Simulation summary

## rhombohedral CuNi3 (space group R-3m, #166)
BEEF-vdW results
total magnetic moment per atom: 0.37 Bohr magnetons per atom

## InMnF3 (space group C2/m)
r2SCAN meta-GGA results
remark: not the ground state
total magnetic moment per atom: 1.00 Bohr magnetons per atom

## (010)-oriented orthorhombic VTaGe surface (space group Pnma, #62), 5.1-Å-thick slab
r2SCAN meta-GGA results
total magnetic moment per atom: 0.50 Bohr magnetons per atom

## PdCrO4 (space group Cmmm)
r2SCAN meta-GGA results
total magnetic moment per atom: 0.33 Bohr magnetons per atom

## (100)-oriented β-CrRbCl3 surface, 18.0-Å-thick slab
HISS results
remark: not the ground state
total magnetic moment per atom: 0.80 Bohr magnetons per atom

## tetragonal Ni3Co2 (space group I4/mmm, #139)
r2SCAN meta-GGA results
total magnetic moment per atom: 1.14 Bohr magnetons per atom

## ZrCoC (space group P-62m), (10-10) surface, 15.4 Å film
r2SCAN meta-GGA results
total magnetic moment per atom: 0.36 Bohr magnetons per atom

## (10-10)-oriented hexagonal CoMnGe surface (space group P-62m, #189), 15.8-Å-thick slab
DFT (PBEsol) results
total magnetic moment per atom: 1.31 Bohr magnetons per atom

## tetragonal Ga2Al2InIrNd (space group P-4m2, #115)
DFT (PBEsol) results
total magnetic moment per atom: 0.48 Bohr magnetons per atom

## elpasolite CuNaK2F6
LDA+U results
remark: not the ground state
total magnetic moment per atom: 0.20 Bohr magnetons per atom

## VRuCoGa (space group F-43m)
DFT-LDA results
total magnetic moment per atom: 0.23 Bohr magnetons per atom
experiment: VRuCoGa (alloy, Pm-3m): saturation moment per atom = 0.21 μB (5 K, VSM magnetisation isotherm up to 40 kOe)

## monoclinic SnVSSe3 (space group Pm, #6), freestanding sheet, 2 ML
BEEF-vdW results
total magnetic moment per atom: 0.15 Bohr magnetons per atom

## MnCO3 (space group P2/c)
r2SCAN+rVV10 results
remark: not the ground state
total magnetic moment per atom: 1.00 Bohr magnetons per atom

## (010)-oriented monoclinic UNa2S3 surface (space group C2/m, #12), 11.9-Å-thick slab
r2SCAN meta-GGA results
total magnetic moment per atom: 0.33 Bohr magnetons per atom

## PuNiC2 (space group Amm2), (010) surface, 4.5 Å film
r2SCAN meta-GGA results
total magnetic moment per atom: 1.43 Bohr magnetons per atom

## (110)-oriented tetragonal Fe4MnV5 surface (space group P4/mmm, #123), 6.0-Å-thick slab
DFT (PBEsol) results
total magnetic moment per atom: 0.01 Bohr magnetons per atom

## CoPt4 (space group R-3m), (10-11) surface, 4.7 Å film
DFT (PBEsol) results
total magnetic moment per atom: 0.55 Bohr magnetons per atom

## orthorhombic Co2RhRb2S4 (space group Fmmm, #69)
DFT-LDA results
total magnetic moment per atom: 0.33 Bohr magnetons per atom

## monoclinic Sn2V2S3Se5 (space group Cm, #8), freestanding sheet, 2 ML
rVV10 results
total magnetic moment per atom: 0.06 Bohr magnetons per atom

## Al4Co4Ni4CuAg3 (space group Immm)
DFT (PBEsol) results
total magnetic moment per atom: 0.22 Bohr magnetons per atom

## orthorhombic VPbBaO4 (space group Cmcm, #63)
DFT (PBEsol) results
total magnetic moment per atom: 0.12 Bohr magnetons per atom

## orthorhombic TiTaZr2O8 (space group C222, #21)
r2SCAN meta-GGA results
total magnetic moment per atom: 0.08 Bohr magnetons per atom

## cubic Al4Cu4Au3AgMn4 (space group P-43m, #215)
DFT (PBEsol) results
total magnetic moment per atom: 0.90 Bohr magnetons per atom

## tetragonal NiCo2Fe (space group P4mm, #99)
PBEsol+SOC results
total magnetic moment per atom: 1.57 Bohr magnetons per atom